| compound | space group | case | functional | remark | result | experiment |
|---|---|---|---|---|---|---|
| palladium platinum telluride (PdPtTe2) | #160 | (11-20) surface, t_film = 8.0 Å | PW91 | - | E_vac − EF 4.84 eV | - |
| Al2 As1 Sb1(11-20) slab | #156 | t_film = 4.2 Å | DFT (PBE) | doubtful: it includes the strain energy of another functional's geometry | surface energy σ 0.45 J/m2 | - |
| C1 N1 Nb1 Ti1 | #123 | neutral Ti antisite on the Nb site, supercell of 32 atoms | DFT (PBEsol) | - | avg. 1NN radial relaxation around the defect (+ outward, − inward) -0.028 Å; largest atomic shift in the host crystal 0.030 Å | - |
| Bi2S3 (bismuth(III) sulfide) | #166 | two-dimensional structure, 1L | DFT-LDA | - | calculated Eg (direct) 1.412 eV | Bi2S3 (Pnma): smallest direct gap 1.7 eV (electrodeposited film) |
| zinc mercury telluride (Zn3HgTe4) | #215 | - | Stillinger-Weber (force field) | - | volume per atom 29.6 A^3/atom | - |
| C1 Ga2 S1(11-20) slab | #160 | t_film = 8.8 Å | PBE+D3(BJ) | doubtful: it includes the strain energy of another functional's geometry | surface energy σ 1.22 J/m2 | - |
| quartz (silica) | #154 | (0001) surface, t_film = 9.1 Å | HSE06@PBE | - | electron affinity (EA) 4.11 eV | SiO2 (amorphous): electron affinity 0.9 eV (300 K, approximate) |
| SiSn | P1 | neutral Sn vacancy (site 3 of 4), 32-atom cell | DFT-LDA | - | near-Fermi-level density of states (DOS, window half-width ≈ 0.4 eV) 0.202 states/eV per atom | - |
| Ge5Si2C | P3m1 | In substituting for Ge (site 4 of 5), 20% In | DFT (PBEsol) | - | near-Fermi-level density of states (DOS, window half-width ≈ 0.4 eV) 0.177 states/eV per atom | - |
| ZrN (zirconium nitride) | #194 | (10-10) surface, t_film = 5.5 Å | DFT (PBE) | - | near-Fermi-level density of states (DOS, window half-width ≈ 0.2 eV) 0.257 states/eV per atom | - |
| intermetallic FeCo2(0 0 1) slab | #139 | t_film = 5.3 Å | DFT (PBEsol) | - | average nearest-neighbor distance 2.462 Å; distance between the top and bottom atomic planes of the slab 3.491 Å; separation of the closest pair of atoms 2.462 Å | - |
| MnP-type palladium monosilicide(0 1 0) slab | #62 | t_film = 3.5 Å | revPBE | doubtful: it includes the strain energy of another functional's geometry | surface energy σ 1.31 J/m2 | - |
| platinum palladium silicide (PtPdSi2) | #11 | - | DFT (PBE) | - | a-axis lattice constant 5.647 Å; b lattice parameter 3.561 Å; c-axis length 6.077 Å; calculated density 9.722 g/cc; average nearest-neighbor distance 2.451 Å; angle β between the conventional lattice vectors a and c 90.12 degrees | - |
| RhSi (rhodium silicide) | #14 | (0 1 0) surface, t_film = 6.9 Å | DFT-LDA | doubtful: it includes the strain energy of another functional's geometry | surface energy σ 2.08 J/m2 | - |
| Sc6Ga2BAl3N12 | P31m | - | DFT (PBEsol) | - | calculated density 3.865 g/cc; average nearest-neighbor distance 1.894 Å; a-axis lattice constant 5.650 Å; c-axis length 10.40 Å; mean bond length at the Ga site for 4-fold coordination 2.049 Å; mean bond length at the B site for 4-fold coordination 1.672 Å | - |
| α-nickel(II) sulfide | - | - | DFT (PBEsol) | - | volume per atom 12.8 A^3/atom | volume 13.71 Å³/atom (300 K, diffraction) |
| FeSb (iron monoantimonide) | #194 | (11-20) surface, t_film = 6.0 Å | DFT (PBEsol) | doubtful: it includes the strain energy of another functional's geometry | surface energy σ 1.61 J/m2 | - |
| NaAlGe | P4/nmm | (100) surface, 6.3 Å film | PET-OMat-S (machine-learned potential) | - | surface energy σ 0.56 J/m2 | - |
| FeSe (iron(II) selenide) | #186 | (10-10) surface, t_film = 10.1 Å | DFT (PBE) | not the ground state | average nearest-neighbor distance 2.347 Å; distance between the top and bottom atomic planes of the slab 7.510 Å; separation of the closest pair of atoms 2.291 Å | - |
| GaS (gallium(II) sulfide) | #166 | - | PBE+D3(BJ) | - | a-axis lattice constant 3.616 Å; c-axis length 23.08 Å; calculated density 3.880 g/cc; average nearest-neighbor distance 2.358 Å; mean interlayer spacing ⟨d⟩ 7.692 Å | a = 3.605, c = 23.45 Å (3-layer polytype, powder X-ray diffraction); GaS (P63/mmc): density 3.86 g/cm³ (298 K) |
| intermetallic TaMoCo4 | #216 | - | DFT (PBEsol) | - | a-axis lattice constant 6.580 Å | - |
| cadmium zinc mercury selenide (Cd2ZnHgSe4) | #7 | - | PET-MAD-S 1.6 (machine-learned potential) | - | K0 50 GPa | - |
| K2 Na1 S4 Sb1 | #121 | - | SevenNet-l3i5 (machine-learned potential) | - | formation enthalpy -0.87 eV per atom | - |
| MgGeO3 (magnesium metagermanate) | #12 | - | MACE-MPA-0+D3(BJ) (machine-learned potential) | without LO-TO splitting | highest-frequency Γ mode without LO–TO splitting 790 1/cm | MgGeO3 (R-3): highest zone-centre phonon 719 cm⁻¹ (powder, 293 K, Raman spectroscopy) |
| intermetallic Li2AuGa | #216 | - | PET-OMat-S (machine-learned potential) | - | volume per atom 15.2 A^3/atom | volume 14.81 Å³/atom (diffraction) |
| Ti3C2Ge MAX phase | - | Sn at the Ge position, 16.7% Sn-doped | DFT (PBEsol) | - | near-Fermi-level density of states (DOS, window half-width ≈ 0.4 eV) 0.307 states/eV per atom | - |
| titanium molybdenum silicide (TiMoSi2) | #31 | (1 0 0) surface, t_film = 7.9 Å | DFT (PBEsol) | - | E_vac − EF 4.37 eV | - |
| Mg1 S1 Se1 Zn1 | #24 | - | LAK | doubtful: it includes the strain energy of another functional's geometry | formation enthalpy -1.26 eV per atom | - |
| intermetallic FeMn(1 0 1) slab | #123 | t_film = 7.9 Å | DFT-LDA | doubtful | near-Fermi-level density of states (DOS, window half-width ≈ 0.2 eV) 1.406 states/eV per atom | - |
| rock salt calcium selenide | #225 | As at the Se position, 1 out of 16 | r2SCAN meta-GGA | - | a-axis lattice constant 5.949 Å; average distance from the dopant site to its 6 nearest neighbors 2.984 Å; change in cell volume per atom 0.321 % | - |
| Nb3B2 | P4/mbm | W substituting for Nb (6-fold site), 1 in 18 | DFT (PBEsol) | doubtful: it includes the strain energy of another functional's geometry | energy of substitution 0.45 eV | - |
| SrTiO3 (STO) | #160 | - | DFT (PBE) | - | max. Γ phonon freq. (computed cell) 807.2 1/cm | - |